DFT results

Crystal; Space group; Case; experiment; Method; Remark; Result
Sn₂Ge₄Se₃Te₃(010) slab; Cm; thickness t = 18.8 Å; -; rev-vdW-DF2; -; ionization energy 4.65 eV
Ti3NiO6; R3; -; -; r2SCAN meta-GGA; -; "calculated largest energy gap near the Fermi level 0.354 eV; calculated E_LUMO − E_HOMO 0.128 eV"
Be5Hf; P6/mmm; neutral Be-on-Hf antisite, 54-atom cell; -; DFT (PBE); -; "average outward displacement of the defect's nearest neighbors -0.038 angstrom; maximum change in position of a host atom 0.237 angstrom"
SnSi₂Ge₃; P3m1; v_Ge⁰ defect (next to 4 Si), 24-site supercell; -; DFT (PBE); -; electronic DOS in a window of about ±0.4 eV centered on the Fermi energy 0.230 states/eV per atom
GeSi₂N₄; Pm; -; -; DFT (PBEsol); -; "a-axis length 7.739 angstrom; b 2.966 angstrom; lattice parameter c 7.768 angstrom"
L12 CuNi₃(111) slab; -; thickness t = 4.0 Å; -; DFT (PBEsol); doubtful; net magnetic moment μ 0.41 μ_B/atom
Re₂N(101̄0) slab; P6₃/mmc; thickness t = 9.9 Å; -; DFT (PBE); -; electronic DOS in a window of about ±0.2 eV centered on the Fermi energy 0.548 states/eV per atom
Sc₂AsPO₈; I4̄m2; P_As⁰ defect, 48-site supercell; -; r2SCAN meta-GGA; -; "calculated largest energy gap near the Fermi level 4.944 eV; calculated E_LUMO − E_HOMO 4.944 eV"
In₂CO(112̄0) slab; P3m1; thickness t = 7.4 Å; -; DFT (PBEsol); -; ionization energy 4.93 eV
BSbO₄(100) slab; I4̄; thickness t = 12.0 Å; -; rSCAN; -; ionization energy 6.78 eV
InGa3S4; -; sheet; -; DFT (PBE); -; "mean NN distance 2.392 angstrom; vertical distance between the top and bottom atoms 4.925 angstrom; a-axis length 3.703 angstrom; b 6.428 angstrom; mean interatomic distance between gallium and its 4 nearest neighbouring atoms 2.425 angstrom; mean interatomic distance between indium and its 4 nearest neighbouring atoms 2.542 angstrom"
δ-GaSe; -; -; GaSe (phase not stated): formation enthalpy = -35 kcal/mol (298 K, combustion calorimetry); PBE+D3(BJ); -; formation energy from the elements -0.57 eV atom⁻¹
fergusonite YNbO4; C2/c; N substituting for O (3-fold site), 6.25% N; undoped YNbO4 (C2/c): band gap = 4.1 eV (powder, absorption edge and luminescence excitation); DFT (PBE); -; "calculated largest energy gap near the Fermi level 2.340 eV; calculated E_LUMO − E_HOMO 0.552 eV"
SiC; Amm2; Li_Si defect (next to 4 C), 1 in every 16, with +3% equibiaxial strain parallel to (001) in the ordered crystal's frame; -; DFT (PBEsol); -; "a-axis length 3.180 angstrom; b 6.475 angstrom; lattice parameter c 8.928 angstrom; average distance from the dopant site to its 4 nearest neighbors 2.422 angstrom; per-atom volume change ΔV/V0 1.395 %"
L10 NiFe; P4/mmm; (101) surface, 8.1 Å film; -; DFT (PBE); -; electron work function 4.76 eV
HfTaSe₂Te₂; Pm; -; -; PBE+D3(BJ); -; "a-axis length 6.329 angstrom; b 3.646 angstrom; lattice parameter c 6.356 angstrom; mass density 8.747 g/cm3; mean NN distance 2.680 angstrom; angle β between the conventional lattice vectors a and c 90.03 degrees"